Simulation summary

crystal & symmetry & case & theory & remark & result & lab value \\
\hline
Fe$_{2}$Pt & Cmmm & - & WC & doubtful: it includes the strain energy of another functional's geometry & energy of formation -0.1 eV/atom & - \\
MgSnS$_{2}$ & P3m1 & - & PBEsol & - & calculated smallest direct gap 1.449 eV & - \\
Ba4CaSe5 & R-3m & - & r2SCAN+SOC & doubtful: it includes the strain energy of another functional's geometry & energy of formation -2.3 eV/atom & - \\
cubic Mn$_{2}$FeGa & - & -3% isotropic strain within the (001) plane & r2SCAN & doubtful & net moment 2.1 μB/atom & unstrained Mn2FeGa (tetragonal Heusler (D0_22-type), I4/mmm): saturation moment per atom = 0.1775 μB (5 K, magnetometry) \\
Y$_{2}$LuAlO$_{6}$ & R$\bar{3}$ & using the La$_{2}$LuAlO$_{6}$ cell parameters & r2SCAN & - & calculated band gap 4.7 eV & - \\
CrNi$_{5}$ & P$\bar{6}$2m & - & r2SCAN & without LO-TO splitting & top optical phonon 291 cm-1 & - \\
Ru$_{2}$CuAl$_{3}$ & Cmmm & - & HSE12s & - & density of states within about 0.2 eV of the Fermi level 0.234 states/eV per atom & - \\
HfNb$_{2}$ & P$\bar{6}$m2 & - & HSE06 & - & bulk modulus 152 GPa & - \\